Computed values

## monoclinic CI$_{3}$F$_{3}$Ge in C2/m, monoclinic, lattice parameters set to CI$_{3}$F$_{3}$Si values
HSEsol results
computed band-gap energy: 2.55 eV

## stannite Cu2ZnGeSe4 in I-42m, +2% biaxial strain in the (100) plane, other dimensions held
DFT (LDA) results
computed band-gap energy: 0.00 eV
experiment: unstrained Cu2ZnGeSe4 (tetragonal): band gap = 1.63 eV

## hexagonal intermetallic SrIn$_{6}$Zn$_{4}$ in P$\bar{6}$m2, hexagonal
DFT-HSE06 results
computed band-gap energy: 0.00 eV

## monoclinic HfSn$_{2}$S$_{2}$Se$_{4}$ in Cm, monoclinic
rev-vdW-DF2 results
computed band-gap energy: 0.19 eV

## monoclinic tantalum disilicide in C2/m, monoclinic, -2% uniaxial deformation along [001]
DFT (LDA) results
computed band-gap energy: 0.00 eV
experiment: unstrained TaSi2 (P6422): band gap = 0 eV (a metal, no gap)

## PdCd2 in C2/m
DFT-r2SCAN results
computed band-gap energy: 0.00 eV

## rhombohedral bismuth indium sulfide (BiInS$_{3}$) in R3m, rhombohedral, lattice parameters set to BiInSe$_{3}$ values
HSE06+D3 results
computed band-gap energy: 1.84 eV
experiment: BiInS3 (Pnma): band gap = 1.3 eV (film, 500 nm, optical absorption)

## rhombohedral intermetallic Ti$_{2}$NbMo$_{3}$ in R$\bar{3}$m, rhombohedral
r2SCAN+rVV10 results
computed band-gap energy: 0.00 eV

## trigonal intermetallic Mn$_{2}$Ga$_{3}$ in P$\bar{3}$m1, trigonal, (0001) biaxial strain, ε = -2.4%
PBEsol+DMFT results
computed band-gap energy: 0.00 eV

## Y4NO3 in Pm-3m
DFT-HSE06 results
computed band-gap energy: 0.00 eV

## orthorhombic intermetallic RuNi$_{3}$Cu$_{4}$ in Cmm2, orthorhombic, +1.12% shear, axes [010] and [100]
DFT-r2SCAN results
computed band-gap energy: 0.00 eV

## orthorhombic intermetallic Cd$_{2}$LaRh in Cmcm, orthorhombic
optB86b-vdW results
computed band-gap energy: 0.00 eV